First-principles data

Formula & Symmetry & Case & Functional & Remark & Result & lab value \\
\hline
Cd$_3$AgLa$_2$ & P$\bar{6}$m2, no. 187 & - & r2SCAN & - & DOS near E$_F$ (about ±0.2 eV) 0.710 states/eV per atom; Drude ħω_p (rms average over x, y and z) 3.556 eV; basal-plane Drude plasma energy ħω_p 3.292 eV; c-axis Drude plasma frequency 4.032 eV; ρ$_{0λ}$ averaged over transport directions 17.52 10⁻¹⁶ Ω m²; ρ$_{0λ}$ within the basal plane 21.40 10⁻¹⁶ Ω m² & - \\
W3Ta & P4/mmm & on the lattice of W3Mo & HSE06 & - & calculated E$_{gap}$ 0.00 eV & - \\
cobalt monosilicide & Pnma, no. 62 & - & r2SCAN & without LO-TO splitting & ω$_{max}$(Γ) 469 cm^-1 & CoSi (P213): highest zone-centre phonon = 420 cm⁻¹ (single crystal, infrared reflectivity) \\
Mn$_2$BaSb$_2$O & P4/mmm, no. 123 & using the BaMn$_2$As$_2$O cell parameters & PBEsol & - & magnetic moment per atom 0.00 μB per atom & - \\
NbZrAs & I4/mmm, no. 139 & using the ZrNbSb cell parameters & r2SCAN & - & mean nearest-neighbour (NN) spacing 2.909 Å; mean distance between the arsenic site and the 9 closest atoms 2.925 Å & - \\
Sn$_2$Au$_2$Ba & I4/mmm, no. 139 & - & HSE06 & - & bulk elastic modulus 61 GPa & - \\
lanthanum orthovanadate & I4$_1$/a, no. 88 & - & r2SCAN & - & volume per atom 13.5 Å3/atom & LaVO4 (P21/c): volume = 13.90 Å³/atom (293 K, diffraction) \\
Cr$_3$N$_2$ & R$\bar{3}$m, no. 166 & - & r2SCAN & - & lowest zone-centre optic mode frequency (negative when imaginary) 160.0 cm^-1 & - \\
ordered PtS$_{0.5}$Se$_{0.5}$ & P$\bar{4}$m2, no. 115 & -3% axial strain along [110] at fixed cross-section & PET-OMAD-S (machine-learned potential) & without LO-TO splitting & ω$_{max}$(Γ) 438 cm^-1 & - \\
elemental sulfur & Cmcm, no. 63 & - & vdW-DF3-opt1 & - & volume per atom 23.0 Å3/atom & S (Fddd): volume = 25.76 Å³/atom (298 K, diffraction) \\
Mg$_{8}$Ir$_{2}$MnCu & P422, #89 & - & LAK & not the ground state; doubtful: it includes the strain energy of another functional's geometry & heat of formation -0.23 eV/atom & - \\
ZnBeSe$_2$ & P$\bar{4}$m2, no. 115 & uniaxial strain ε = +1% along [001] & PBEsol & - & E(ε) − E(0) 0.370 meV/atom; uniaxial stress (tension positive) 0.727 GPa & - \\
dibarium diphosphate & C2/m, no. 12 & - & r²SCAN+D3(BJ) & - & heat of formation -2.94 eV/atom & - \\
SrRh2B2N & I4/mmm & at 5 GPa & PBEsol & without LO-TO splitting & ω$_{max}$(Γ) 1226 cm^-1 & - \\
InCdPSe & R3m, no. 160 & - & PET-OMAD-S (machine-learned potential) & - & volume per atom 26.7 Å3/atom & - \\
AsCl$_2$Br & P1, no. 1 & pressure: 4 GPa & HSE06+D3 & without LO-TO splitting & ω$_{max}$(Γ) 368 cm^-1 & - \\